* CoPdGeSi (space group P21): PBEsol mean atomic volume 13.0 Å^3/atom
* Co₂BaAs₂ (space group I4/mmm, tetragonal): PBEsol mean atomic volume 19.0 Å^3/atom
* Y₃SeS₂ (space group Immm, orthorhombic): PET-MAD-S 1.6 (machine-learned potential) mean atomic volume 22.0 Å^3/atom
* InCo₂Sb (space group P2₁, monoclinic): PET-OMat-S (machine-learned potential) mean atomic volume 15.9 Å^3/atom
* Ge2SeS (space group Pmc21): rev-vdW-DF2 mean atomic volume 22.3 Å^3/atom
* calcium carbide (space group I4/mmm, tetragonal): PBEsol mean atomic volume 15.4 Å^3/atom; vs experiment: CaC2 (P-1): volume 16.32 Å³/atom (diffraction)
* BaPd2PAs (space group P4mm): MACE-MPA-0 (machine-learned potential) mean atomic volume 21.8 Å^3/atom
* MoTiN₂ (space group P-3m1, trigonal): PET-MAD-S 1.6 (machine-learned potential) mean atomic volume 9.9 Å^3/atom
* CsSbO₂ (space group C2/c, monoclinic): PBEsol mean atomic volume 23.4 Å^3/atom
* Al3InP2As2 (space group Pm): GFN1-xTB (tight binding) mean atomic volume 22.6 Å^3/atom
* Ga3AlP3Sb (space group Pmm2): PBEsol mean atomic volume 22.1 Å^3/atom
* BiTeI (space group P63mc): PBE+D3(BJ) mean atomic volume 37.1 Å^3/atom
* oP10-iron tetraboride: PBEsol mean atomic volume 7.0 Å^3/atom; vs experiment: volume 7.28 Å³/atom (diffraction)
* NbLaGe₃ (space group P6₃/mmc, hexagonal): PBEsol mean atomic volume 20.2 Å^3/atom
* Cd₃Mg₃SeTe₅ (space group Cm, monoclinic): PBEsol mean atomic volume 32.6 Å^3/atom
* WTa₃C₄ (space group Pm-3m, cubic): r2SCAN mean atomic volume 10.9 Å^3/atom